triclinic W2MoTeO12 (P1) / DFT (PBEsol) (remark: doubtful) / lattice constant c: 7.449 Å
orthorhombic Fe2Co2PtNi7 (Pmm2), Ni-site Cu (CuNi) (site 4 of 7), Cu doping level: 14.3% / DFT (PBEsol) (remark: doubtful) / lattice constant c: 10.57 Å
Ni2Au2In3Sn3 (P3m1), Ga substituting for Sn (site 3 of 3), 16.7% Ga / DFT (PBEsol) (remark: doubtful) / lattice constant c: 13.00 Å
tetragonal Hf2ZrTiO8 (P-4m2), O-site P (PO) (next to 2 Hf and 1 Ti), 1-in-16 replacement / DFT (LDA) / lattice constant c: 10.07 Å / mean distance from the doped site to its 3 nearest neighbours: 2.369 Å / change in volume per atom: 3.639 %
hexagonal Ba3C (P6_3/mcm), Ba-site Zr (ZrBa), Zr doping level: 5.56% / DFT (PBE) / lattice constant c: 7.235 Å / mean distance from the doped site to its 2 nearest neighbours: 2.079 Å / change in volume per atom: -3.595 %
2H-MoTe2 (P6_3/mmc), with +2% equibiaxial strain applied parallel to (0001) / rev-vdW-DF2 (remark: doubtful) / lattice constant c: 13.93 Å [lab value: unstrained MoTe2 (2H, P63/mmc): a = 3.519, c = 13.964 Å (slightly Te-deficient, MoTe2-x with x 0.01-0.1)]
tetragonal SnF4 (I4/mmm) / r2SCAN+D3(BJ) (remark: doubtful) / lattice constant c: 7.767 Å [lab value: c = 7.924 Å (powder, Guinier-de Wolff X-ray diffraction)]
CuNi3Zn4 (I4/mmm), under +1.6% of biaxial strain in the (001) plane / DFT (PBEsol) (remark: doubtful) / lattice constant c: 6.583 Å
rhombohedral InGaBi2 (R-3m), In-site Cd (CdIn), 1-in-7 replacement / DFT (PBE) (remark: doubtful) / lattice constant c: 22.22 Å
Al4In2Ga2Te3Se5 (Pm) / r2SCAN+D3(BJ) (remark: doubtful) / lattice constant c: 16.90 Å
rhombohedral NiSO (R3m) / rev-vdW-DF2 (remark: doubtful) / lattice constant c: 14.59 Å
ScAlN2 (P3m1), Cd substituting for Al, 25% Cd / DFT (PBE) / lattice constant c: 4.395 Å / mean distance from the doped site to its 4 nearest neighbours: 2.366 Å / change in volume per atom: 0.677 %